Computed values

Na12Nb4O17 (Cm, no. 8)
functional: HSE06
calculated energy band gap: 5.0 eV

Ca3MgTe4O16 (P2)
functional: DD-RSH-CAM with spin-orbit coupling
calculated energy band gap: 6.1 eV

Ni2YGe2 (I4/mmm, no. 139)
functional: r2SCAN+U
net magnetization: 0.0 Bohr magnetons per atom

LaHfO3F (Cc)
functional: r2SCAN
average volume per atom: 14 Å3/atom

TlZnO5As (Pnnm, no. 58)
functional: r2SCAN
net magnetization: 0.0 Bohr magnetons per atom

Ta3AuC2 (P-3m1)
functional: r2SCAN
density: 15.53 g cm⁻³
formation energy with respect to competing phases: 9 meV per atom
cohesive energy (E_coh): 7.67 eV atom⁻¹
DOS at the Fermi level: 0.26 per eV per atom

BeCd5K12Te11 (P1, no. 1)
functional: r2SCAN+rVV10
net magnetization: 0.0 Bohr magnetons per atom

Sn3LiNaO7 (P-1, no. 2)
functional: r2SCAN+rVV10
E_form: -1.9 eV atom⁻¹

Sc6RbN3S4 (P-3m1, no. 164)
functional: r2SCAN
calculated energy band gap: 0.0 eV

ReHf(111) (Pm-3m, no. 221)
functional: r2SCAN
surface energy σ: 2.9 J/m2

RhNiTbAs2 (P4/nmm, no. 129)
functional: r2SCAN
density: 9.43 g cm⁻³
formation energy with respect to competing phases: 35 meV per atom
DOS at the Fermi level: 0.34 per eV per atom

CuAu-ordered GaInP2 (P-4m2, no. 115)
functional: r2SCAN+rVV10
calculated energy band gap: 1.4 eV
lab value: GaInP2 (phase not stated): band gap 1.83 eV (p-type layer in tandem cell)

TiGaAlGe (P4/nmm)
functional: LDA
elastic shear modulus: 77 GPa
tensile modulus: 190 GPa

γ′-V2O5 (Pnma)
functional: r2SCAN+U
average volume per atom: 14 Å3/atom
lab value: V2O5 (Pmmn): volume 12.80 Å³/atom (292 K, diffraction)

MoWSr2O8 (I-4, no. 82)
functional: r2SCAN
E_form: -2.8 eV atom⁻¹

Ta5Si8 (P4/mbm, no. 127)
functional: r2SCAN
average volume per atom: 16 Å3/atom